Simulation summary

## PtCuO2 [Pmna], (110) surface, 8.2 Å film
DFT (PBEsol) results
surface formation energy: 1.4 J/m2

## Li₂AgSn [Fm3̄m], neutral Sn vacancy defect, 32-atom host supercell, chemical potentials taken from the elemental phases
DFT-LDA results
remark: doubtful: it includes the strain energy of another functional's geometry
formation enthalpy: 1.2 eV

## GeP [C2/m]
HSE06@PBE results
calculated band gap Eg: 0.7 eV
expt.: band gap = 0.9 eV

## NaTaN2 [R-3m], (11-20) surface, 4.7 Å film
DFT (PBEsol) results
E_vac − E_VBM: 3.6 eV

## HgMgSeTe [R3m], (112̄0) face, 13.5 Å thick film
PBE0@PBE results
E_vac − E_CBM: 3.8 eV

## AlN [Fm3̄m], (110) face, 10.0 Å thick film
LAK results
calculated lowest direct bandgap: 1.611 eV
expt.: AlN (F-43m): smallest direct gap = 5.93 eV (film, spectroscopic ellipsometry)

## BaFe₂Se₃ [Cmcm], neutral Se vacancy defect (4-fold site), 24-atom host supercell, chemical potentials taken from the elemental phases
DFT (PBEsol) results
remark: doubtful: it includes the strain energy of another functional's geometry
formation enthalpy: 2.6 eV

## HfZrC2 [R-3m], Cl substituting for C, 1 in 32
PET-OMat-S (machine-learned potential) results
substitution energy E_sub: -0.3 eV